First-principles data

* La3ZnCdSn2 (No. 44): DFT-PBEsol heat of formation -0.6 eV atom⁻¹
* In4AlN5 (No. 119): DFT (r2SCAN) heat of formation -0.3 eV atom⁻¹
* Mg3Cu3S4Te2 (P3m1): MS0 heat of formation -0.5 eV atom⁻¹
* HfZr3Mo6Cr2 (R3m): DFT-PBEsol heat of formation -0.1 eV atom⁻¹
* Zr2NiAl8 (No. 123): DFT (LDA) heat of formation -0.5 eV atom⁻¹
* Zr2Ru3Sn (No. 164): r2SCAN-L (remark: doubtful: it includes the strain energy of another functional's geometry) heat of formation -0.6 eV atom⁻¹
* MgSc3N (No. 221): PET-OMAD-S (machine-learned potential) heat of formation -0.9 eV atom⁻¹
* ScZrP2 (No. 123): RPA@r2SCAN heat of formation -1.6 eV atom⁻¹
* CuH2N (No. 113): r2SCAN+D3(BJ) heat of formation 0.2 eV atom⁻¹
* Au4CuIn (No. 156): hybrid DFT (HSE06) (remark: doubtful: it includes the strain energy of another functional's geometry) heat of formation 0.0 eV atom⁻¹
* defect stannite ZnIn2Se4: DFT (r2SCAN) heat of formation -0.8 eV atom⁻¹
* MgHg3Te4 (No. 115): PBEsol+D3(BJ) heat of formation -0.2 eV atom⁻¹
* Ga4Te3Se3 (P1): DFT (LDA) heat of formation -0.4 eV atom⁻¹
* Pd4AgGaP (P4/mmm): r2SCAN+D3(BJ) heat of formation -0.5 eV atom⁻¹
* Ga2AlAsSe2S (Cm): DFT-PBEsol heat of formation -0.6 eV atom⁻¹
* Na2Mg2AsBi (No. 99): hybrid DFT (HSE06) heat of formation -0.6 eV atom⁻¹
* Al3Ru2 (No. 164): DFT (r2SCAN) heat of formation -0.5 eV atom⁻¹
* Cs2VF4 (No. 139): DFT (r2SCAN) heat of formation -3.0 eV atom⁻¹
* BaSrSbCl (No. 160): hybrid DFT (HSE06) heat of formation -1.7 eV atom⁻¹
* FeC2N2S2 (No. 12): r2SCAN+rVV10 (remark: not the ground state) heat of formation 0.1 eV atom⁻¹
* HfPt2Si2 (No. 139): DFT (LDA) heat of formation -0.8 eV atom⁻¹
* SnPbSi2 (No. 160): DFT (LDA) heat of formation 0.3 eV atom⁻¹
* Ni2CuAl (I4/mmm): DFT-PBEsol heat of formation -0.4 eV atom⁻¹; vs measured: Ni2CuAl (alloy, Pm-3m): formation enthalpy -155.6 kJ/mol (high-temperature direct reaction calorimetry)
* Hf3WAl2 (P-3m1): DFT (r2SCAN) heat of formation -0.3 eV atom⁻¹